According to r2SCAN meta-GGA, potassium tetrafluoroaluminate (KAlF4) (space group P4/mmm, #123) has a total magnetic moment per atom of 0.0 μB/atom. At the r2SCAN meta-GGA level, Zr2MoB2 (space group P4/mbm, #127) shows a ΔEf of -0.6 eV per atom. According to HSE06 hybrid DFT, K6LaSb3 (space group C2/m, #12) has a calculated minimum direct energy gap of 1.51 eV. At the r2SCAN meta-GGA level, AgNiCl3 (space group R-3, #148) shows a ΔEf of -0.9 eV per atom. According to DFT (PBE), silver iron sulfide (AgFeS2) (space group I-42d, #122) has a ΔEf of -0.3 eV per atom. At the r2SCAN meta-GGA level, BaGa2 (space group Imma, #74) shows an elastic shear modulus of 29 GPa and a tensile modulus of 70 GPa. According to r2SCAN meta-GGA, Na2ZnTiO4 (space group C222_1, #20) has an ε_elec from r2SCAN of 3.05. According to r2SCAN meta-GGA, Th2Al (space group I4/mcm) has a total magnetic moment per atom of 0.0 μB/atom. At the r²SCAN+rVV10 level, Na2GeS3 (space group Cmc2_1, #36) shows a bulk modulus B of 31 GPa. At the r²SCAN+U level, Fe2(AsO4)Cl (space group I4_1/a, #88) shows a largest altermagnetic splitting between spin-up and spin-down bands of 0.57 eV, a mean altermagnetic band splitting of 0.201 eV and a stabilization energy of the best altermagnetic state over the best non-altermagnetic state of 9.4 meV per magnetic atom. According to r2SCAN meta-GGA, Ni3GaSb (space group P-6m2, #187) has a ΔEf of -0.3 eV per atom. According to r²SCAN+rVV10, Cr2Te2Cl (space group Pnma, #62) has an average volume per atom of 24 Å^3/atom. According to r²SCAN+U, Co2TeO6 (space group P2_12_12, #18) has an average volume per atom of 10 Å^3/atom. Measurements on ThOS (P4/nmm) find an optical gap of 2.22 eV (at an unstated temperature, by optical absorption, on a single crystal). According to HSE06 hybrid DFT, ThOS (space group P4/nmm) has a calculated Eg of 2.0 eV. At the r²SCAN+rVV10 level, thorium trichloride (ThCl3) (space group P6_3/mcm, #193) shows a calculated density of 4.56 g/cm3, an energy above the convex hull of competing phases of 159 meV per atom and a cohesive energy Ec of 4.84 eV per atom. At the r2SCAN meta-GGA level, MgAl2Si2C4 (space group P-3m1) shows a total magnetic moment per atom of 0.0 μB/atom. In experiments on YAu2 (I4/mmm), the formation enthalpy is -253.8 kJ/mol (high-temperature direct synthesis calorimetry). According to r2SCAN meta-GGA, YAu2 (space group P6/mmm) has a ΔEf of -0.8 eV per atom. At the r²SCAN+rVV10 level, AuInP2S6 (space group P-31c, #163) shows a calculated density of 4.40 g/cm3, an energy above the convex hull of competing phases of 62 meV per atom and a cohesive energy Ec of 3.53 eV per atom. According to r2SCAN meta-GGA, bismuth metasilicate (Bi2SiO5) (space group C2, #5) (nonmagnetic calculation) has an average volume per atom of 14 Å^3/atom. At the r²SCAN+rVV10 level, RhOCl (space group Pmmn, #59) shows a ΔEf of -0.9 eV per atom. At the r²SCAN, on the structure from r²SCAN level, Mg2TaN3 (space group C2/m, #12) shows a high-frequency dielectric constant calculated with r2SCAN of 7.31. At the r2SCAN meta-GGA level, VW4C5 (space group R-3m, #166) shows a calculated density of 13.97 g/cm3, an energy above the convex hull of competing phases of 80 meV per atom, a cohesive energy Ec of 7.64 eV per atom and a DOS at EF of 0.29 per eV per atom. At the HSE06 hybrid DFT level, BaLaFeO4 (space group I4mm, #107) shows an average volume per atom of 15 Å^3/atom. According to DFT (PBE), C15 NaAu2 has a calculated density of 11.08 g/cm3, an energy above the convex hull of competing phases of -72 meV per atom, a cohesive energy Ec of 2.76 eV per atom and a DOS at EF of 0.26 per eV per atom. According to a fit to the RPA's screening (on r²SCAN's bands), Rb2BaMgBr6 (space group Fm-3m, #225) has a screening parameter of 1.16 Å⁻¹. According to r2SCAN meta-GGA, LaYBrCl2 (space group C2/m) has a calculated density of 4.25 g/cm3, an energy above the convex hull of competing phases of 55 meV per atom and a cohesive energy Ec of 4.44 eV per atom. At the r2SCAN meta-GGA level, ZrSCl (space group Pmmn, #59) shows a calculated density of 3.76 g/cm3, a cohesive energy Ec of 5.26 eV per atom and a DOS at EF of 0.387 per eV per atom. At the r2SCAN meta-GGA level, Ba2Mn3CoAs4 (space group C2/c) shows a maximum atomic magnetic moment μ_max of 3.86 μ_B, a magnetic polarization J of 0.00 T and a magnitude of the spin polarisation of the Fermi-level density of states of 0.0 %. According to r²SCAN+U, CaMn4O5 (space group R-3m, #166) has a total magnetic moment per atom of 0.0 μB/atom. Experiment gives AgHgSBr (Pmma) a volume of 26.49 Å³/atom (diffraction). According to r²SCAN+rVV10, AgHgSBr (space group P212121) has an average volume per atom of 26 Å^3/atom. At the r2SCAN meta-GGA level, Yb2OsRh3B4 (space group C2, #5) (nonmagnetic calculation) shows a ΔEf of -0.7 eV per atom. According to r²SCAN linear response, NaV2O5 (space group C2/m) has a Weiss constant θ from linear-response Jij of 248 K.